InGaS2 (P-6m2), -1.2% [0001] uniaxial strain
functional: PBE+D3(BJ)
strain energy: 0.503 meV atom⁻¹
uniaxial stress (tension positive): -0.471 GPa

HfTiSiGe (Pm)
functional: r2SCAN+rVV10
remark: doubtful: it includes the strain energy of another functional's geometry
enthalpy of formation: -0.7 eV/atom

rutile magnesium fluoride (P42/mnm), biaxially strained by -1.2% in the (001) plane
functional: GGA-PBEsol
strain perpendicular to the (001) plane: 0.800 %

PbMgS2 (I4/mcm)
functional: GGA-PBE
enthalpy of formation: -0.8 eV/atom

Mo3ReS8 (Pmm2), +1% [010] uniaxial strain
functional: PBE+D3(BJ)
electronic DOS in a window of about ±0.4 eV centered on the Fermi energy: 0.240 states/eV per atom

Co (Fm-3m), spins alternating (001) planes
functional: GGA-PBE
computed band gap: 0.0 eV
experiment: Co (A1, Fm-3m): band gap = 0 eV (metallic, no gap)

GeSi4 (R-3m)
functional: GGA-PBEsol
computed minimum vertical band gap: 1.212 eV

AlB3Sb4 (P-43m), shear strain of +6.75% between the [001] and [110] directions
functional: DFT-LDA
remark: doubtful: it includes the strain energy of another functional's geometry
strain energy: 18.72 meV atom⁻¹

TaNbC2 (P3m1), using the TaNbN2 cell parameters
functional: GGA-PBEsol
mean nearest-neighbor separation: 2.036 Å
average C-site bond length (4 nearest neighbors): 2.047 Å

GeY2S4 (I-4m2), using the GeSb2S4 cell parameters
functional: GGA-PBEsol
mean nearest-neighbor separation: 2.673 Å
average Y-site bond length (6 nearest neighbors): 2.695 Å

zinc-blende GaP (F-43m)
functional: PET-MAD-S 1.6 (machine-learned potential)
B0: 78 GPa
experiment: bulk modulus = 88 GPa (293 K)

NaLi5Sb2 (P3m1)
functional: r²SCAN
B0: 28 GPa

MgZnSi2N4 (Pc), +1.2% uniaxial strain along [010]
functional: vdW-DF2
electron band mass: 0.34 m_0

BaHfS3 (barium hafnium sulfide) (P63/mmc)
functional: MACE-MPA-0 (machine-learned potential)
remark: without LO-TO splitting
ω_max(Γ): 366 cm⁻¹

Mg2ZnSSe2 (I-4m2)
functional: MACE-MPA-0 (machine-learned potential)
V/N: 25 Å³ per atom

Ca2LaNbO6 (P4/mmm)
functional: GGA-PBE
electronic DOS in a window of about ±0.2 eV centered on the Fermi energy: 0.179 states/eV per atom

Hf5S6Se4 (Cm), biaxially strained by -2% in the (001) plane
functional: r²SCAN
harmonic average of the effective mass of holes over crystal directions: 0.296 m_0

TiVW2N2 (C2221)
functional: r²SCAN
distance from W to its farthest first-shell neighbor: 2.137 Å

HfSnSe4 (I41/a)
functional: GGA-PBE
computed band gap: 0.0 eV

PtNi3Si4 (R3), +2.4% uniaxial strain along [0001], other dimensions held
functional: DFT-LDA
mean nearest-neighbor separation: 2.364 Å
d_min(Si–first shell): 2.341 Å
distance from Si to its farthest first-shell neighbor: 3.001 Å

2H-molybdenum ditelluride (P63/mmc), at 1 gigapascals
functional: rev-vdW-DF2
B0: 49 GPa
experiment: MoTe2 (P63/mmc): bulk modulus = 39.4 GPa (by x-ray diffraction under pressure, on a powder)

SnSi3CGe3 (Cm), -1.2% [001] uniaxial strain
functional: GGA-PBE
V/N: 20 Å³ per atom

MgCd3S4 (Amm2)
functional: DFT-LDA
V/N: 23 Å³ per atom

wurtzite silicon carbide, biaxially strained by -2% in the (0001) plane
functional: GW (G₀W₀@PBE)
computed minimum vertical band gap: 5.266 eV
experiment: unstrained SiC (cubic, F-43m): smallest direct gap = 6.0 eV (300 K)